Simulation summary

r2SCAN+rVV10 run on YMn6Sn6 (Y166) [P6/mmm, no. 191] finished: formation energy per atom = -0.23 eV atom⁻¹
HSE06 hybrid DFT run on AgBiI4 (silver bismuth tetraiodide) [P2/m, no. 10] finished: theoretical minimum direct energy gap = 2.11 eV [experimental value: AgBiI4 (alloy, Fd-3m): smallest direct gap 1.8 eV (film, UV-vis absorption)]
r2SCAN+rVV10 run on MnUO4 (manganese uranate) [Imma, no. 74] finished: net magnetization = 0.83 Bohr magnetons per atom
r2SCAN+rVV10 run on Gd2OS2 [P2_1/c, no. 14] finished: calculated density = 6.64 g/cm^3, energy above the convex hull of competing phases = 6 meV atom⁻¹, E_coh = 6.44 eV atom⁻¹
r2SCAN meta-GGA run on CuKF4 [Immm, no. 71] finished: site magnetic moment (max.) = 1.14 Bohr magnetons, saturation magnetisation μ_0M_s = 0.00 T, FM stabilisation energy against the most favourable competing order = -181.2 meV per magnetic atom
r2SCAN meta-GGA run on BaPdGaGe2 [I4mm] finished: atomic volume = 21.9 Å^3/atom
r2SCAN+rVV10 run on TcO(SeO3) [C2/m], no spin finished: calculated density = 5.58 g/cm^3, E_coh = 4.61 eV atom⁻¹, N(EF) = 0.237 per eV per atom
r2SCAN+U run on MnRhO3 [R3] finished: formation energy per atom = -1.48 eV atom⁻¹
DFT (PBEsol) run on PbRh2Y [Fm-3m, no. 225] finished: net magnetization = 0.00 Bohr magnetons per atom
DFT (PBE) run on CeW4B4 [P42/n] finished: atomic volume = 13.8 Å^3/atom
r2SCAN meta-GGA run on KBr2Cl [P2_13, no. 198] finished: atomic volume = 32.9 Å^3/atom
vdW-DF-cx run on AgKSe [P4/nmm, no. 129] finished: calculated density = 4.94 g/cm^3, energy above the convex hull of competing phases = 12 meV atom⁻¹ [experimental value: density 4.84 g/cm³ (PbFCl type, X-ray density, X-ray diffraction)]
DFT (PBE) run on Os3WTi2Si3 [Ima2, no. 46] finished: formation energy per atom = -0.55 eV atom⁻¹
PBE0 run on NaClO4He4 [P-42m, no. 111] finished: formation energy per atom = -0.31 eV atom⁻¹
PBEsol+DMFT at 600 K with a fixed double counting, paramagnetic run on Zn2Co3Y [P6/mmm, no. 191], double counting: fixed, kelvin: 600 finished: Eg (DMFT, paramagnetic) = 0.0 eV, mass renormalisation factor within DMFT = 2.2, γ per formula unit (DMFT) = 65.1 mJ/(mol K²), maximum single-axis long-lived local moment of the paramagnetic phase from DMFT = 0.7 Bohr magnetons, maximum instantaneous local moment along a single axis (DMFT) = 1.51 Bohr magnetons
r2SCAN+rVV10 run on HgPb4S5 [P1, no. 1] finished: formation energy per atom = -0.57 eV atom⁻¹
evGW0 run on Rb7Br9 [P2/m, no. 10] finished: theoretical energy gap = 5.39 eV
r2SCAN meta-GGA run on Zr4Sb2H [I4/mmm, no. 139] finished: net magnetization = 0.00 Bohr magnetons per atom
r2SCAN meta-GGA run on ScPtAl [P-62m] finished: formation energy per atom = -1.20 eV atom⁻¹
DFT (PBE) run on Ir3Ce [Pm-3m, no. 221] finished: atomic volume = 17.0 Å^3/atom [experimental value: Ir3Ce (R-3m): volume 17.65 Å³/atom (diffraction)]
r2SCAN meta-GGA run on VMgB4 [Immm, no. 71], no spin finished: bulk modulus B0 = 216 GPa
r2SCAN+U run on VAcO3 [Pm-3m, no. 221] finished: atomic volume = 12.6 Å^3/atom
r2SCAN meta-GGA run on Th3Mn2Ge2O4 [I4/mmm, no. 139] finished: site magnetic moment (max.) = 3.73 Bohr magnetons, saturation magnetisation μ_0M_s = 0.00 T, absolute DOS spin polarization at EF = 0.0 %, FM stabilisation energy against the most favourable competing order = -295 meV per magnetic atom
DFT (PBE) run on GaSi2Te [P-3m1] finished: atomic volume = 27.0 Å^3/atom
r2SCAN+rVV10 run on BiCuOSe (bismuth copper oxyselenide) [P4/nmm, no. 129] finished: bulk modulus B0 = 91 GPa [experimental value: bulk modulus 83 GPa (powder, synchrotron XRD in diamond anvil cell)]
r2SCAN+D4 run on γ-cuprous iodide finished: theoretical minimum direct energy gap = 1.71 eV [experimental value: band gap 2.95 eV]
r2SCAN meta-GGA run on InPd4Sb12 [Im-3, no. 204] finished: net magnetization = 0.00 Bohr magnetons per atom
r2SCAN+rVV10 run on K3AlBi2 [Ibam] finished: formation energy per atom = -0.45 eV atom⁻¹
HSEsol run on double perovskite Cs2BiCuCl6 [Fm-3m] finished: net magnetization = 0.00 Bohr magnetons per atom
DFT (PBE) run on W2Ni3Si [R-3m] finished: atomic volume = 12.3 Å^3/atom
DFT (PBE) run on OsV2B2 [P4/mbm, no. 127] finished: theoretical energy gap = 0.00 eV
HSE06 hybrid DFT run on Mg2BaF6 [Fm-3m, no. 225] finished: theoretical minimum direct energy gap = 9.65 eV